DFT results

Zr3TiO8 (space group C222), -2.25% biaxial strain in the (100) plane by DFT (PBEsol) => lattice parameter along the a axis 5.724 angstrom, length of lattice vector b 10.19 angstrom, cell parameter along the c axis 5.452 angstrom, ρ 4.694 g/cc, mean nearest-neighbour distance 2.002 angstrom, shortest Ti–neighbor distance in the first coordination shell 1.955 angstrom
Ga4NPAs2 (space group I-4), +2% biaxial strain in the (001) plane by HSE06@PBE => calculated lowest direct band-gap energy E_dir 0.954 eV
ZrCrN2 (space group P4/mmm, no. 123) by DFT (PBEsol) => total magnetic moment per atom 0.71 Bohr magnetons per atom
GaAl3S6 (space group R3, no. 146) by DFT (PBE) => directionally averaged hole effective mass (harmonic mean) 0.662 m₀, isotropic shear modulus μ (Hill approximation) 45.96 GPa, E_Hill 118.4 GPa, C11 165.4 GPa, C12 68.70 GPa
Au2AgSn (space group P-6m2) by DFT (PBE) => average DOS within approximately ±0.2 eV of the Fermi level 0.493 states/eV per atom
Sr2PdO3 (space group Immm, no. 71), biaxial ε_∥ = +0.75%, (100) plane by r2SCAN meta-GGA => lowest optical phonon frequency at Γ (imaginary shown as negative) -72.49 1/cm
SnSi4Ge5 (space group I-4m2, no. 119), -0.5% [110] uniaxial strain by PET-MAD-S 1.6 (machine-learned potential) => strain energy 0.128 meV per atom, tension-positive uniaxial stress -0.381 GPa
Mg4ZnO5 (space group Immm, no. 71) by PBE+D3 => volume per atom 9.5 A^3/atom
C40 WSi2, biaxial ε_∥ = +2%, (11-20) plane by r2SCAN+rVV10 => volume per atom 13.7 A^3/atom [experiment: unstrained WSi2 (I4/mmm): volume 13.48 Å³/atom (diffraction)]
rhombohedral WS2, (0001) in-plane biaxial strain of -2.25%, no out-of-plane cell relaxation by PBE+D3(BJ) => lowest optical phonon frequency at Γ (imaginary shown as negative) 301.4 1/cm, average high-frequency dielectric constant 11.83, orientationally averaged refractive index in the long-wavelength limit 3.439, refractive index difference n_e − n_o -1.030 [experiment: WS2 (P63/mmc): size of the birefringence 1.31 (roughly, optically negative, for light of 1,550 nm, by spectroscopic ellipsometry, on exfoliated multilayer flakes); unstrained WS2 (3R, R3m): electronic permittivity 6.8 (along c, 77 K, derived from reflectance at 0.83 um, liquid-nitrogen temperature); unstrained WS2 (P63/mmc): refractive index 3.75 (at 1550 nm, in the basal plane, spectroscopic ellipsometry)]
Cu3PS2Se2 (space group C2), +6.75% shear strain between [100] and [010] by PET-OMat-S (machine-learned potential) (remark: without LO-TO splitting) => highest phonon wavenumber at q = 0 (without LO–TO splitting) 426 1/cm
Ca4CI4 (space group I4/mmm, no. 139), at a pressure of 4.5 GPa by r2SCAN meta-GGA => lattice parameter along the a axis 5.237 angstrom, cell parameter along the c axis 17.72 angstrom, ρ 4.647 g/cc, mean nearest-neighbour distance 2.856 angstrom, shortest I–neighbor distance in the first coordination shell 3.201 angstrom, largest I–ligand distance in the first coordination shell 3.232 angstrom
W3AgS3 (space group P63/m, no. 176) by DFT (PBE) (remark: doubtful: it includes the strain energy of another functional's geometry) => heat of formation -0.20 eV/atom
Cs2Ge2Cl3Br3 (space group Cm, no. 8), +0.75% [001]/[010] shear strain by PET-OMAD-S (machine-learned potential) => strain energy 0.017 meV per atom, shear stress 0.037 GPa
SnSiO4 (space group P21, no. 4) by DFT (PBE) => lattice parameter along the a axis 5.290 angstrom, length of lattice vector b 4.913 angstrom, cell parameter along the c axis 7.734 angstrom, ρ 3.483 g/cc, mean nearest-neighbour distance 1.745 angstrom, angle between the a and c axes of the conventional cell 90.05 degrees
PbPdO2 (space group Imma), +0.75% uniaxial strain along [001] by DFT (PBE) => volume per atom 15.9 A^3/atom [experiment: unstrained PbPdO2 (Imma): volume 15.05 Å³/atom (diffraction)]
Co3PdGeSi3 (space group R3), -3.6% uniaxial strain along [0001] by DFT (PBE) => volume per atom 12.0 A^3/atom
LiGaS2 (space group P-3m1, no. 164) by DFT (PBEsol) (remark: without LO-TO splitting) => highest phonon wavenumber at q = 0 (without LO–TO splitting) 370 1/cm
LiAlI4 (space group I41md, no. 109) by r2SCAN meta-GGA (remark: doubtful: it includes the strain energy of another functional's geometry) => energy relative to the P-4m2 ordering -198.2 meV per atom
hcp Co (space group P63/mmc) by revPBE => average DOS within approximately ±0.2 eV of the Fermi level 0.898 states/eV per atom, spin polarization ratio near the Fermi energy -66.98 %, highest spin magnetic moment among all atomic sites 1.646 μB [experiment: ordered moment 1.71 μB (powder, for Co)]
MgLa2P2Te (space group P-6m2, no. 187) by DFT (PBE) => directionally averaged hole effective mass (harmonic mean) 0.549 m₀
CoAl (space group R-3m, no. 166), FM ordering by r2SCAN meta-GGA => average DOS within approximately ±0.4 eV of the Fermi level 0.671 states/eV per atom, spin polarization ratio near the Fermi energy -51.78 %, highest spin magnetic moment among all atomic sites 1.261 μB
Pb3HfTi2O9 (space group Cmmm) by r2SCAN+rVV10 (remark: doubtful: it includes the strain energy of another functional's geometry) => heat of formation -2.73 eV/atom
InGaZnO4 (space group R3m, no. 160), [11-20] axis strained by -1.5%, remaining dimensions unchanged by DFT (PBEsol) => strain energy 2.264 meV per atom, tension-positive uniaxial stress -3.923 GPa
ZrSiS (space group P4/nmm), -2.4% biaxial strain in the (001) plane by DFT (PBE) => volume per atom 16.7 A^3/atom [experiment: unstrained ZrSiS (P4/nmm): volume 16.95 Å³/atom (diffraction)]
CaCu5 (space group P6/mmm), +0.5% biaxial strain in the (0001) plane by r2SCAN meta-GGA => average DOS within approximately ±0.2 eV of the Fermi level 0.399 states/eV per atom, ⟨σ_∥⟩ (tension positive) 0.558 GPa
K2PtC2 (space group P-3m1), +3% uniaxial strain along [11-20] by PW91+SOC (remark: doubtful) => directionally averaged hole effective mass (harmonic mean) 0.472 m₀
HfSSe, free-standing 2D crystal by DFT (PBEsol) => ionization potential 5.67 eV
Li2AuAlN2 (space group Pmn21, no. 31) by PET-MAD-S 1.6 (machine-learned potential) => lowest optical phonon frequency at Γ (imaginary shown as negative) 19.57 1/cm
PtGeAs (space group F-43m, no. 216) by MACE-MPA-0 (machine-learned potential) => heat of formation -0.28 eV/atom
SnGeS2 (space group P21/m, no. 11) by SCAN (remark: doubtful) => electron effective mass m* 0.24 m₀
PtNi3GeSi3 (space group Pm, no. 6), -3% [100] uniaxial strain by DFT (PBE) => average DOS within approximately ±0.2 eV of the Fermi level 0.321 states/eV per atom